Simulation summary

According to r²SCAN, Cu5Ga3La2 in Pm has an E_form of -0.38 eV atom⁻¹. At the r²SCAN level, K2Ge2O5 (potassium digermanate) in Cc shows a high-frequency dielectric constant ε_∞ (r2SCAN) of 2.66. According to the study of a defect (r²SCAN, against HSE06's band edges, with one trapped carrier's self-interaction removed), calcium replacing zirconium (Ca_Zr) in Ruddlesden-Popper Ba2O4Zr in I4/mmm has a ΔE_f of the defect at midgap under optimal growth conditions for its formation of -0.23 eV. According to r²SCAN+U, bromine at an interstitial site (Br_i) in BaNiO2 in Cmcm has a volume occupied by a single inserted Br atom of 51.3 Å^3 and a change in total magnetic moment of the cell on adding one Br atom of 3 μ_B. According to B3LYP, calcium carbide-I in I4/mmm has a calculated electronic band gap of 3.35 eV. At the r²SCAN+rVV10 level, a neutral cadmium vacancy (V_Cd) in AsCdK in P4/nmm shows a vacancy-induced change in total magnetic moment of 0.00 μ_B. According to r²SCAN+rVV10, HgPSbSn3 in P2_1/m has a magnetic moment of 0.00 μB/atom. At the r²SCAN level, the (310) surface plane of B2MnMo2 in P4/mbm shows a surface energy γ of 3.20 J/m^2. At the the study of adsorption in HSE06+D4 (starting from r²SCAN+rVV10's structures) level, the (110) surface plane of Pb3SnTe4 in P4/mmm (remark: at this coverage) shows a H* adsorption energy ΔE_ads (hybrid DFT, HSE06+D4) of 1.00 eV. At the LDA level, the (201) surface plane of CaB4 (calcium tetraboride) in P4/mbm shows a workfunction of 3.49 eV. At the r²SCAN level, Ta2V2C3 in C2/m shows a surface energy of the most stable facet and termination of 2.09 J/m^2 and a work function of the most stable termination of the lowest-energy surface of 3.93 eV. According to r²SCAN, BSi3V5 in P6_3/mcm has a volume of 11.9 Å^3/atom. According to r²SCAN+U, Ca2F6Mn in P4_2/mnm has a bulk modulus of 79 GPa. According to r²SCAN, the (001) surface plane of AgPd6Ta in P4/mmm has a surface energy γ of 1.41 J/m^2. According to r²SCAN, helium at an interstitial site (He_i) in Pt7Sc3Si4 in C2/m has a change in total magnetic moment of the cell on adding one He atom of 0.00 μ_B. At the HSE06 level, wurtzite-derived Zn2SbN3 in Cmc21 shows a calculated electronic band gap of 1.61 eV. Measurements on Zn2SbN3 (alloy, P63mc) find a band gap of 1.55 eV (film, 4.25 K, near-band-edge photoluminescence). At the r²SCAN level, the (010) surface plane of CCrV3 in C2/m (NSP calculation) shows a workfunction of 4.66 eV. At the r²SCAN level, the (100) surface of Pd4Au3Al in I4/mmm shows a workfunction of 5.04 eV. According to r²SCAN+D4, TbBr (terbium monobromide) in R-3m (NSP calculation) has a crystallographic density D_x of 6.38 g/cc and a DOS(E_F) of 1.652 per eV per atom. At the the study of doping limits (r²SCAN, against HSE06's band edges) level, BeZnSi2As4 in I-42m shows an n-type pinning energy below the CBM of -0.03 eV and a lowest Fermi level attainable by p-type doping, referenced to the VBM of -0.31 eV. According to r²SCAN+rVV10, the (102) surface plane of Mn2O5V in Pnma has a surface energy γ of 0.85 J/m^2. According to r²SCAN, a neutral O vacancy in KOsO4 in I41/a (O-rich) has an E_f of 2.39 eV. At the r²SCAN level, Gd3Mo6O24Sb in P1 shows a crystallographic density D_x of 5.44 g/cc, a formation energy ΔE_cp relative to the most competing phases of 17 meV/atom and a cohesive energy of 5.91 eV atom⁻¹. At the HSE06 level, Cu3PSSe3 in Cm shows a calculated electronic band gap of 1.13 eV. At the r²SCAN level, the (013) surface plane of CuHfIr in Imma shows a workfunction of 4.32 eV. According to HSE06, as a correction to r²SCAN+rVV10, the (010) surface of InAsTe3 in Cmc21 has a HSE06 ionisation potential (IP) of 5.29 eV and an electron affinity χ calculated with HSE06 of 4.65 eV. At the the study of adsorption in HSE06 (starting from r²SCAN's structures) level, the (101) surface plane of Au5K3Pb in Imma shows a hydrogen adsorption energy calculated with the HSE06 hybrid functional of -0.49 eV. According to HSE06, Ba24Mo7NiO48 in P1 has a calculated electronic band gap of 1.92 eV. At the r²SCAN level, C5HfZr4 in R-3m shows an E_form of -1.02 eV atom⁻¹. According to r²SCAN, the (01-12) surface plane of Mo2NbTi2 in R-3m has a surface energy γ of 2.59 J/m^2. At the r²SCAN level, orthorhombic lanthanum tantalate shows a crystallographic density D_x of 7.76 g/cc, a formation energy ΔE_cp relative to the most competing phases of -49 meV/atom and a cohesive energy of 7.39 eV atom⁻¹. At the r²SCAN level, the (210) surface of B20 RhSi in P213 shows a surface energy γ of 1.68 J/m^2.